First-principles data

Formula & Symmetry & experiment & Theory & Volume [Å³ per atom] \\
\hline
Pt$_{3}$ScZn$_{3}$Zr$_{2}$ & Amm2, No. 38 & - & DFT (r2SCAN) & 17.3 \\
BrCsF$_{2}$Sn & Cm, No. 8 & - & DFT (PBEsol) & 29.7 \\
AsBiLaNi$_{2}$ & P4/nmm, No. 129 & - & SevenNet-l3i5 (machine-learned potential) & 19.9 \\
Pt$_{5}$Rh$_{6}$Ta & Cmmm, No. 65 & - & DFT (r2SCAN) & 14.6 \\
ScAlTaNbO8 & Cm & - & DFT (PBEsol) & 12.7 \\
Ca$_{2}$SnTe$_{3}$ & Immm, No. 71 & - & PBE0 & 32.6 \\
RbKPb2Sb2 & Cm & - & hybrid DFT (HSE06) & 39.8 \\
BiCaRh & Pnma, No. 62 & - & DFT (PBEsol) & 22.5 \\
AlIrRhW & I4/mmm, No. 139 & - & DFT (r2SCAN) & 14.0 \\
Pd4Ni5 & I4/mmm & - & EAM (force field) & 12.9 \\
zinc telluride & C222, No. 21 & ZnTe (F-43m): volume 28.08 Å³/atom (diffraction) & DFT (r2SCAN) & 25.9 \\
Rb2TiBr4Cl2 & I4/mmm & - & PET-OMat-S+D3(BJ) (machine-learned potential) & 30.5 \\
MgO$_{3}$Zn$_{2}$ & C222$_{1}$, No. 20 & - & DFT (r2SCAN) & 11.8 \\
AlGa$_{3}$N$_{6}$Sc$_{2}$ & Cmmm, No. 65 & - & hybrid DFT (HSE06) & 10.0 \\
ZrAu5Ag2 & I4/mmm & - & DFT (PBEsol) & 17.4 \\
HfNi$_{8}$ & I4/mmm, No. 139 & - & PET-OMat-S (machine-learned potential) & 11.7 \\
Ge$_{2}$O$_{3}$ & R$\bar{3}$, No. 148 & - & rev-vdW-DF2 & 13.7 \\
Al$_{5}$Cu$_{4}$Rh$_{2}$Ti & I4/mmm, No. 139 & - & DFT (PBEsol) & 13.1 \\
Cl$_{2}$Mg$_{2}$Se & P$\bar{3}$m1, No. 164 & - & DFT (LDA) & 20.7 \\
Al$_{2}$NbNiRu$_{2}$ & Amm2, No. 38 & - & DFT (PBEsol) & 13.6 \\
Co$_{8}$FeRuZr$_{2}$ & P$\bar{4}$m2, No. 115 & - & MACE-MPA-0 (machine-learned potential) & 13.0 \\
Cd$_{2}$PbSSe$_{3}$Zn & Pm, No. 6 & - & PET-OMAD-S (machine-learned potential) & 27.1 \\
BiCoNb$_{3}$ & P2$_{1}$/m, No. 11 & - & hybrid DFT (HSE06) & 18.2 \\
AuCaSrZn & Amm2, No. 38 & - & DFT (r2SCAN) & 28.1 \\